Calculations on MoCrMg2O8 (No. 38) (uniaxial strain ε = -1.5% along [100]) with LDA yield a calculated smallest direct gap of 2.590 eV. With PBE, we obtain for ordered Cd0.75Hg0.25S0.75Se0.25 (No. 156) (+3.6% shear deformation between [1-100] and [11-20]) (remark: doubtful: the gap is so narrow that the bands may be crossed or inverted) a calculated smallest direct gap of 0.063 eV. Calculations on ordered Sn0.25Ge0.5Si0.25O2 (No. 10) (biaxially strained by +1% in the (001) plane) with HSE06@PBE yield a calculated smallest direct gap of 3.454 eV. With HSE06@PBE, we obtain for Ga2Se3 (No. 169) (using the In2Se3 cell parameters) a calculated smallest direct gap of 1.782 eV. As measured, unstrained Ga2Se3 (α, sphalerite, F-43m) has a smallest direct gap of 2.1 eV. Calculations on 1T-PtS2 with GW (G0W0@PBE) yield a calculated smallest direct gap of 1.462 eV. Calculations on VNbLa2O8 (No. 82) with PBEsol yield a calculated smallest direct gap of 3.222 eV. Calculations on ordered Ba0.5Sr0.5TiO3 (No. 25) (uniaxial strain ε = +1.6% along [001]) with HSE06 yield a calculated smallest direct gap of 3.748 eV. When Ba0.5Sr0.5TiO3 (alloy, Pm-3m) is measured, the smallest direct gap is 3.96 eV (film, optical transmittance). Calculations on BaTiO3 (Pm) (+1% biaxial strain in the (001) plane) with GLLB-SC yield a calculated smallest direct gap of 3.998 eV. Experimentally, unstrained BaTiO3 (P4mm) has a smallest direct gap of 3.05 eV (298 K, optical absorption). With HSE06, we obtain for PtPdSe2S2 (P21) (+1.5% uniaxial strain along [100]) a calculated smallest direct gap of 1.578 eV. With r2SCAN, we obtain for ordered SrZr0.5Ti0.5O3 (No. 225) a calculated smallest direct gap of 2.855 eV. With PBEsol+U, we obtain for ordered CaZr0.5Ti0.5O3 (No. 123) a calculated smallest direct gap of 2.282 eV. With PBE0@PBE, we obtain for ordered W0.5Mo0.5SSe (No. 8) a calculated smallest direct gap of 2.534 eV. Measurements on W0.5Mo0.5SSe (alloy, P63/mmc) find an optical gap of 1.74 eV (nanostructure, UV-Vis absorbance). With B3LYP, we obtain for VBiO4 (No. 125) (uniaxial strain ε = +0.8% along [100]) a calculated smallest direct gap of 2.636 eV. Calculations on wurtzite CdTe (P63mc) (started as wurtzite) with PBE0 yield a calculated smallest direct gap of 2.150 eV. Experimentally, CdTe (P63mc) has a band gap of 1.47 eV (film, UV-Vis absorption). With r²SCAN+D3(BJ), we obtain for MgS (No. 186) a calculated smallest direct gap of 4.224 eV. Calculations on TaYO4 (No. 115) with PBE yield a calculated smallest direct gap of 2.799 eV. Experiment gives TaYO4 (C2/c) a band gap of 5.0 eV (transmittance). Calculations on ordered AlSe0.5S0.5 (No. 187) with HSE06@PBE yield a calculated smallest direct gap of 3.083 eV. Calculations on Na3As (P63/mmc) with r2SCAN yield a calculated smallest direct gap of 0.723 eV. With HSE06+D3(BJ), we obtain for a sheet of ordered BiSbSe0.5Te2.5 a calculated smallest direct gap of 1.343 eV. Calculations on InAlO3 (R3m) (on the lattice of GaAlO3) with PBE yield a calculated smallest direct gap of 3.555 eV. Calculations on rock-salt RbBr (Fm-3m) with GW (G0W0@LDA) yield a calculated smallest direct gap of 6.681 eV. Experiment gives it a band gap of 7.5 eV (at an uncertain temperature). With GLLB-SC, we obtain for Si3Ge2Sn (No. 156) a calculated smallest direct gap of 0.586 eV. With PBE, we obtain for Zn3InGaO6 (R3m) a calculated smallest direct gap of 1.109 eV. Calculations on α-cristobalite SiO2 with HSE06@PBE yield a calculated smallest direct gap of 7.569 eV. As measured, SiO2 (P42/mnm) has an optical gap of 8.75 eV (single crystal, 290 K, optical absorption threshold). Calculations on InGaAl4As6 (C222) (+2.4% biaxial strain in the (001) plane, other dimensions held) with HSE06@PBE yield a calculated smallest direct gap of 1.516 eV. Calculations on wurtzite GaAs (P63mc) (-2% biaxial strain in the (10-10) plane) with GW (G0W0@PBE) yield a calculated smallest direct gap of 1.093 eV. Experiment gives unstrained GaAs (zincblende, F-43m) a band gap of 1.42 eV (300 K, spectroscopic ellipsometry). With HSE06, we obtain for Hf2S3Se (P3m1) (+3% biaxial strain in the (0001) plane) a calculated smallest direct gap of 2.255 eV. With revPBE+D3(BJ), we obtain for 2H-GaS (uniaxial strain ε = +1.5% along [1-100]) a calculated smallest direct gap of 1.651 eV. In the lab, unstrained GaS (hexagonal layered, P63/mmc) shows a smallest direct gap of 3.1 eV. With r²SCAN0, we obtain for 3R-MoSe2 (biaxially strained by -0.75% in the (0001) plane) a calculated smallest direct gap of 2.825 eV. Experimentally, unstrained MoSe2 (P63/mmc) has a smallest direct gap of 1.54 eV (spectroscopic ellipsometry). With LAK, we obtain for SnGeSi (No. 6) a calculated smallest direct gap of 0.439 eV. With HSE06, we obtain for ordered Si0.5Ge0.5 (No. 156) a calculated smallest direct gap of 1.142 eV. Calculations on AlGa2As3 (No. 156) (biaxially strained by -2.25% in the (0001) plane) with GW (G0W0@PBE) yield a calculated smallest direct gap of 1.811 eV.